Computed values

SnCdLiNaS₃Se (space group P1, triclinic) by HSE06 → highest zone-centre vibration of the computed cell 343.5 cm⁻¹, energy of mixing from Li2CdSnS3Se and Na2CdSnS3Se in the Cm structure 9.836 meV/atom
InGa₂AsBi₂ (space group I4̄m2, tetragonal) by MS-B86bl → formation energy 0.0 eV per atom
AlCuNiW (space group F4̄3m, cubic) by PBEsol → volume 13 Å³ per atom
Cu2ZnSnS4 (space group I-4), +3% uniaxial strain along [001], other dimensions held by SevenNet-l3i5 (machine-learned potential) (remark: without LO-TO splitting) → highest zone-center phonon frequency 303 cm⁻¹ [expt.: unstrained Cu2ZnSnS4 (I-4): highest zone-centre phonon 352 cm⁻¹ (single crystal, polarised Raman scattering)]
BaTiNb2O8 (space group P-3m1), +3% uniaxial strain along [11-20], other dimensions held by DD-r2SCANH → calculated band gap 5.6 eV
A15 V3Ir (space group Pm-3n), +2.4% biaxial strain in the (111) plane by r2SCAN+D3(BJ) → density of states within about 0.2 eV of the Fermi level 0.545 states/eV per atom, energy relative to the unstrained cell 19.72 meV/atom, mean in-plane stress, positive in tension 9.615 GPa
AlPd₃ (space group P6₃/mmc, hexagonal) by EAM (force field) → volume 15 Å³ per atom
AgY₂Li (space group P4/mmm, tetragonal) by PBEsol → lowest optical phonon at the zone centre (negative if imaginary) 86.20 cm⁻¹
NbWSi₄ (space group P4/nmm, tetragonal) by r2SCAN-L → formation energy -0.3 eV per atom
Ta₄AsP₇ (space group P1, triclinic) by PBEsol → highest zone-centre vibration of the computed cell 433.4 cm⁻¹, energy of mixing from TaP2 and TaAs2 in the C2/m structure 6.923 meV/atom
In3P2Sb (space group Imm2), on the lattice of In3P2As by optB88-vdW (remark: doubtful: the gap is so narrow that the bands may be crossed or inverted) → calculated band gap 0.0 eV
full-Heusler SnNi₂Ti by r2SCAN+rVV10 → formation energy -0.5 eV per atom [expt.: formation enthalpy -187 kJ/mol (298 K, direct reaction calorimetry)]
Sc₂YLa₅O₁₂ (space group P1, triclinic) by r2SCAN → highest zone-centre vibration of the computed cell 578.0 cm⁻¹, energy of mixing from Y3ScO6 and La3ScO6 in the R-3 structure 7.411 meV/atom
Y2CrN (space group R-3m) by HSE12s → bulk modulus 67 GPa
SrIr2Ge2 (space group Fmmm) by MACE-MPA-0 (machine-learned potential) → volume 20 Å³ per atom
Al₃In₄As₂P₅ (space group R3m, rhombohedral) by AM05 (remark: doubtful: it includes the strain energy of another functional's geometry) → formation energy -0.3 eV per atom
Sn₂CdZnMg₂O₈ (space group Imm2, orthorhombic) by r2SCAN → formation energy -2.1 eV per atom
LuInOSe2 (space group P4/nmm) by HSE06 → volume 21 Å³ per atom
WLa₂N₄ (space group Fddd, orthorhombic) by r2SCAN → mean electron effective mass 0.44 electron masses
Hf4InB2P (space group P-6m2) by PBEsol → volume 17 Å³ per atom
VTi₃C₂Si₂ (space group P3m1, trigonal) by PBEsol → lowest optical phonon at the zone centre (negative if imaginary) 124.6 cm⁻¹, resistivity from phonons at 300 K (in the basal plane) 23.93 μΩ cm, resistivity from phonons at 300 K (along c) 34.49 μΩ cm, electrons' mean free path at 300 K 5.448 nm
In2Ga4PAs5 (space group P3m1) by r2SCAN → formation energy -0.4 eV per atom
TaZr (space group P4/nmm, tetragonal) by PET-OMAD-S (machine-learned potential) → bulk modulus 105 GPa
HgMgTe₂ (space group P3m1, trigonal) by MS-PBEl → calculated smallest direct gap 0.260 eV